{"formula": "AlY2Si2", "sg": "Immm, no. 71", "case": "+0.5% biaxial strain in the (001) plane", "experimental value": "unstrained AlY2Si2 (Immm): volume 20.17 Å³/atom (diffraction)", "xc": "DFT (PBEsol)", "volume [Å³ per atom]": 20}
{"formula": "AlGa5P2As4", "sg": "R3, no. 146", "case": "+2.4% uniaxial strain along [1-100]", "xc": "DFT (PBEsol)", "volume [Å³ per atom]": 22}
{"formula": "CuSrSF", "sg": "P4/nmm, no. 129", "experimental value": "volume 16.94 Å³/atom (diffraction)", "xc": "DFT (PBEsol)", "volume [Å³ per atom]": 16}
{"formula": "3C-SiC", "sg": "F-43m", "case": "+1% biaxial strain in the (110) plane", "experimental value": "unstrained SiC (F-43m): volume 10.35 Å³/atom (diffraction)", "xc": "PET-MAD-S 1.6 (machine-learned potential)", "volume [Å³ per atom]": 11}
{"formula": "Ag3Pt", "sg": "Pm-3m, no. 221", "xc": "MS-PBEl", "volume [Å³ per atom]": 16}
{"formula": "Cr2Te3Se", "sg": "P21, no. 4", "xc": "DFT (r2SCAN)", "volume [Å³ per atom]": 24}
{"formula": "AlCu", "sg": "Cmme, no. 67", "experimental value": "AlCu (C2/m): volume 14.03 Å³/atom (diffraction)", "xc": "PET-OMAD-S (machine-learned potential)", "volume [Å³ per atom]": 13}
{"formula": "Mo2Ti3Ge3C8", "sg": "P3m1, no. 156", "xc": "hybrid DFT (HSE06)", "volume [Å³ per atom]": 13}
{"formula": "ZrRhPdCu", "sg": "Pmmm", "xc": "vdW-DF3-opt1", "volume [Å³ per atom]": 15}
{"formula": "Al3PtRhRu", "sg": "Amm2, no. 38", "case": "-1.5% biaxial strain in the (001) plane", "xc": "DFT (PBEsol)", "volume [Å³ per atom]": 13}
{"formula": "scheelite-type lutetium orthovanadate", "experimental value": "LuVO4 (I41/amd): volume 12.80 Å³/atom (298 K, diffraction)", "xc": "BEEF-vdW", "volume [Å³ per atom]": 12}
{"formula": "WMgCl6", "sg": "R-3, no. 148", "xc": "HSEsol", "volume [Å³ per atom]": 22}
{"formula": "TlOCl (thallium oxychloride)", "sg": "Pmmn, no. 59", "xc": "DFT (LDA)", "volume [Å³ per atom]": 20}
{"formula": "GaMgPt2", "sg": "P4/mmm, no. 123", "xc": "hybrid DFT (HSE06)", "volume [Å³ per atom]": 15}
{"formula": "BeLiP", "sg": "P-6m2, no. 187", "experimental value": "BeLiP (P4/nmm): volume 13.15 Å³/atom (diffraction)", "xc": "DFT (PBEsol)", "volume [Å³ per atom]": 14}
{"formula": "TlNa2PSe4", "sg": "I-42m, no. 121", "xc": "AM05", "volume [Å³ per atom]": 29}
{"formula": "SrAg2PbCl6", "sg": "R-3", "case": "at 3 GPa", "xc": "DFT (PBEsol)", "volume [Å³ per atom]": 25}
{"formula": "bct Si", "sg": "I4/mmm", "case": "-0.75% uniaxial strain along [001]", "experimental value": "unstrained Si (Fd-3m): volume 20.02 Å³/atom (diffraction)", "xc": "DFT (LDA)", "volume [Å³ per atom]": 21}
{"formula": "Li2NaInCl6", "sg": "R3", "xc": "DFT (PBEsol)", "volume [Å³ per atom]": 22}
{"formula": "In4AuCuSc6", "sg": "I4/mmm, no. 139", "case": "+3% biaxial strain in the (001) plane", "xc": "DFT (PBEsol)", "volume [Å³ per atom]": 21}
{"formula": "Rb2GeAs2", "sg": "Ibam, no. 72", "xc": "DFT (r2SCAN)", "volume [Å³ per atom]": 34}
{"formula": "Fe4NbSc", "sg": "F-43m, no. 216", "xc": "hybrid DFT (HSE06)", "volume [Å³ per atom]": 15}
{"formula": "PtZrHfS6", "sg": "Cm, no. 8", "xc": "r²SCAN+rVV10", "volume [Å³ per atom]": 21}
{"formula": "Sr3BAsO3", "sg": "P63/mmc, no. 194", "xc": "DFT (r2SCAN)", "volume [Å³ per atom]": 20}
{"formula": "CoPd5GeSi2", "sg": "Amm2", "xc": "MACE-MPA-0 (machine-learned potential)", "volume [Å³ per atom]": 14}
{"formula": "Zn2Pt4HfY", "sg": "P-6m2, no. 187", "xc": "PET-OMat-S (machine-learned potential)", "volume [Å³ per atom]": 18}
{"formula": "ZrKCs2OH5", "sg": "I4mm, no. 107", "case": "-0.5% uniaxial strain along [100]", "xc": "DFT (PBEsol)", "volume [Å³ per atom]": 20}
{"formula": "HfSiGe2O8", "sg": "Cmmm, no. 65", "xc": "PET-MAD-S 1.6 (machine-learned potential)", "volume [Å³ per atom]": 10}
{"formula": "Al4CuIr3", "sg": "P4/mmm, no. 123", "xc": "optPBE-vdW", "volume [Å³ per atom]": 14}
{"formula": "CuSrTeF", "sg": "P4/nmm, no. 129", "xc": "DFT (r2SCAN)", "volume [Å³ per atom]": 21}
{"formula": "WMnBaO6", "sg": "P312, no. 149", "case": "-2% uniaxial strain along [11-20]", "xc": "hybrid DFT (HSE06)", "volume [Å³ per atom]": 14}
{"formula": "SnAlNaTe4", "sg": "I-4, no. 82", "xc": "AM05", "volume [Å³ per atom]": 37}